Computed values

Crystal & Symmetry & System & Method & Remark & Result & measured \\
\hline
As1 In3 Sb2 & Imm2, no. 44 & - & MACE-MPA-0 (machine-learned potential) & without LO-TO splitting & highest-frequency Γ mode without LO–TO splitting 198 1/cm & - \\
As1 Na3 Te4 & I-42m, no. 121 & P = 3 GPa & LDA & - & atomic volume 25.2 Å3/atom & - \\
AuF & Fm-3m & - & optB88-vdW & - & atomic volume 15.9 Å3/atom & - \\
GeSiCSn & R3m & - & PBE & - & length of lattice vector a 3.714 Å; cell length c 38.09 Å; density 5.067 g cm⁻³; average nearest-neighbor distance ⟨dNN⟩ 2.179 Å; minimum first-shell coordination distance d_min of Si 1.918 Å; first-shell Si bond distance (max.) 2.417 Å & - \\
Cr3 Ni1 Sb4 & P-3m1, no. 164 & - & r2SCAN & - & ΔHf -0.15 eV/atom & - \\
Ge2 S1 Se1 & Pmn21, no. 31 & - & rev-vdW-DF2 & - & calculated electronic band gap 0.78 eV & Ge2 S1 Se1 (alloy, Pnma): band gap 1.38 eV (polarised absorption and photoreflectance) \\
Au1 S2 Sb1 & C2/m, no. 12 & - & PBE & - & ΔHf 0.00 eV/atom & - \\
silver thioaluminate (AgAlS2) & R3m, no. 160 & - & PET-MAD-S 1.6 (machine-learned potential) & - & energy relative to the I-42d phase 81.50 meV/atom & - \\
Cr3 Ge1 Mn1 O7 & P63, no. 173 & - & PBE+U & - & length of lattice vector a 7.905 Å; cell length c 4.988 Å & - \\
strontium metaplumbate (SrPbO3) & Pm-3m, no. 221 & - & r2SCAN & - & ΔHf -1.84 eV/atom & SrPbO3 (Pnma): formation enthalpy -1.968 eV/atom (powder, 298.15 K, isoperibol solution calorimetry in 6M HCl) \\
Al1 B1 Ga1 N3 & P3m1, no. 156 & - & MACE-MPA-0 (machine-learned potential) & - & elastic stiffness constant C44 84.85 GPa; ν_VRH 0.369; Vickers hardness (empirical model) 8.633 GPa & - \\
Mo2 Nb1 Se8 Ta1 & - & isolated sheet, uniaxial strain of +1.5% in the sheet plane, transverse to the shortest primitive vector & r2SCAN & - & near-Fermi-level density of states (DOS, window half-width ≈ 0.2 eV) 0.480 states/eV per atom; elastic strain energy 2.220 meV/atom; σ2D (uniaxial, tensile positive) 1.441 N/m & - \\